With TASK, we obtain for the (100) surface of CaMgSi2P4 (I-4) (9.5 Å film) an electron affinity of 4.40 eV. With DFT-r2SCAN, we obtain for trigonal Zn₂MgSSe₂(11-20) (P3m1, trigonal) (film thickness 4.0 Å) a computed band gap of 3.12 eV. With DFT-HSE06, we obtain for Ni at the Cd position in chalcopyrite cadmium tin phosphide (I-42d, tetragonal) (with 10% nickel) a computed gap between filled and empty levels of 0.477 eV. With r2SCAN+rVV10, we obtain for tetragonal ZrRa₂O₄(001) (I4/mmm, tetragonal) (film thickness 13.8 Å) a surface energy of 0.60 J/m². With DFT (LDA), we obtain for tetragonal Ru₃Ti₅ (P4/mmm, tetragonal) (remark: doubtful: it includes the strain energy of another functional's geometry) a formation energy of -0.60 eV per atom. Calculations on monoclinic ordered SbGaS₀.₅Te₂Se₀.₅ (Cm, monoclinic) with r2SCAN+D3(BJ) (remark: doubtful: the cell and its end members may not have kept one structure) yield an energy of mixing from Sb2Ga2SSe5 and Sb2Ga2STe5 in the Cm structure of 6.466 meV/atom. Experiment gives bulk CaF2 (Fm-3m) a smallest direct gap of 12.1 eV (far-UV reflectance). With DFT-HSE06, we obtain for alpha-calcium fluoride(311) (film thickness 11.4 Å) a computed smallest direct gap of 7.572 eV. With DFT-r2SCAN, we obtain for a neutral vacancy on the Si sublattice (next to 3 Cu and 3 Ni) in trigonal CuNi₃Ca₂Si₂ (P3m1, trigonal) (32-atom supercell, referenced to the pure elements) a formation energy of 3.20 eV. Calculations on tetragonal AgRhMg₆(100) (I4/mmm, tetragonal) (film thickness 6.8 Å) with sX-LDA (remark: doubtful: it includes the strain energy of another functional's geometry) yield a surface energy of 0.96 J/m². With HSE12s, we obtain for tetragonal Pt₃Rh(100) (I4/mmm, tetragonal) (film thickness 9.7 Å) a work function of 5.69 eV. Calculations on a neutral vacancy on the S sublattice (site 2 of 4) in triclinic AuAsS₄ (P-1, triclinic) (36-atom supercell, referenced to the pure elements) with r2SCAN+D3(BJ) yield a formation energy of 1.22 eV. With DFT-r2SCAN, we obtain for trigonal Ti₄Mg₂CN (P-3m1, trigonal) a computed band gap of 0.00 eV. Calculations on a neutral vacancy on the Zn sublattice (site 3 of 8) in trigonal ordered ZnS₀.₁₂₅Se₀.₈₇₅ (P3m1, trigonal) (48 atoms/cell) with DFT-HSE06 (remark: doubtful: the moment doesn't fit the electron count, so bands are partly filled on this k-mesh) yield a computed widest gap near the Fermi level of 1.733 eV, a computed gap between filled and empty levels of 0.000 eV, a net spin moment of the cell of 0.502 μB and a largest spin moment on one atom of 0.095 μB. Calculations on orthorhombic Mg₂CaAsP (Cmmm, orthorhombic) with DFT (LDA) yield a computed band gap of 0.27 eV. Calculations on tetragonal GaIr₂LaGe(100) (P4/nmm, tetragonal) (film thickness 10.5 Å) with HISS yield a density of states within about 0.2 eV of the Fermi level of 0.414 states/eV per atom. Calculations on trigonal AlFe₂ (P-3m1, trigonal) with DFT-PBEsol yield a bulk modulus of 170 GPa. With DFT-r2SCAN, we obtain for Zr substituting for Sc (site 2 of 2) in Sc2Ga2AlN5 (R3m) (1 in 8) a lattice constant a of 3.059 Å, a lattice constant c of 37.06 Å, a mean distance from the doped site to its 6 nearest neighbours of 2.208 Å and a change in volume per atom of 0.561 %. With MN12-L, we obtain for tetragonal Al₃Ag₅ (I4mm, tetragonal) a density of states within about 0.4 eV of the Fermi level of 0.242 states/eV per atom. With CAM-B3LYP, we obtain for orthorhombic ordered Cd₀.₂₅Hg₀.₇₅S (Amm2, orthorhombic) a computed band gap of 3.36 eV. Calculations on a sheet of Mo3S2Se4 with r2SCAN+D3(BJ)-ATM (remark: doubtful) yield an ionization energy of 5.51 eV. Calculations on HfZr2NbN4 (P4/mmm) with DFT-PBEsol yield an elastic constant C33 of 604.0 GPa, an elastic constant C44 of 115.2 GPa, a Poisson's ratio (Hill average) of 0.260, a longitudinal speed of sound in a polycrystal of 7.335 km/s, a transverse speed of sound in a polycrystal of 4.177 km/s and an elastic Debye temperature of 614.5 K. Calculations on tetragonal AlRh₂Mo(110) (P4/mmm, tetragonal) (film thickness 7.9 Å) with vdW-DF-cx yield a density of states within about 0.2 eV of the Fermi level of 0.853 states/eV per atom. Calculations on neutral O in an interstitial position in monoclinic IrCs₃F₆ (C2/m, monoclinic) (30 atoms/cell) with DFT-HSE06 (remark: doubtful: differences from other cells or methods may come from unequal k-meshes, smearings or other settings) yield a largest spin moment on one atom of 0.764 μB. Calculations on rhombohedral Ga₄CuNi₂Y(11-20) (R-3m, rhombohedral) (film thickness 6.1 Å) with DFT-r2SCAN yield a density of states within about 0.2 eV of the Fermi level of 0.409 states/eV per atom. Calculations on monoclinic ordered Ga₀.₅Al₀.₅N (Cm, monoclinic) with HSE06@PBE yield a computed band gap of 4.27 eV. With MACE-MPA-0 (machine-learned potential), we obtain for cubic Ag₃SbO₄ (P-43n, cubic) a Poisson's ratio (Hill average) of 0.444, a longitudinal speed of sound in a polycrystal of 3.557 km/s, a transverse speed of sound in a polycrystal of 1.129 km/s and an elastic Debye temperature of 151.9 K. With DFT-PBEsol, we obtain for a neutral vacancy on the As sublattice (site 1 of 4) in rhombohedral Ga₄BAs₄Sb (R3m, rhombohedral) (40-atom supercell, referenced to the pure elements) a formation energy of 1.34 eV. Calculations on triclinic InZn₃Mg₆Ca₄ (P1, triclinic) with DFT-r2SCAN yield a volume of 25.0 Å³ per atom. Calculations on a neutral vacancy on the Te sublattice in trigonal LuLiTe₂ (P-3m1, trigonal) (36 atoms/cell) with PBEsol+D3(BJ) (remark: doubtful: the moment doesn't fit the electron count, so bands are partly filled on this k-mesh) yield a net spin moment of the cell of 0.955 μB and a largest spin moment on one atom of 0.220 μB. With DFT-HSE06, we obtain for In substituting for Sr in scheelite-type SrMoO4 (I41/a) (1 in 4) a computed widest gap near the Fermi level of 2.900 eV, a computed gap between filled and empty levels of 0.747 eV, a net spin moment of the cell of 1 μB and a largest spin moment on one atom of 0.472 μB. With r2SCAN+D3(BJ)-ATM, we obtain for Nb at the W position (next to 8 V and 6 W) in tetragonal W₃V₂Ta (P4/mmm, tetragonal) (1 in every 12 substituted) a density of states within about 0.4 eV of the Fermi level of 0.860 states/eV per atom. With r2SCAN+rVV10, we obtain for monoclinic AgRb₂Cl₇ (C2/m, monoclinic) a formation energy of -1.20 eV per atom.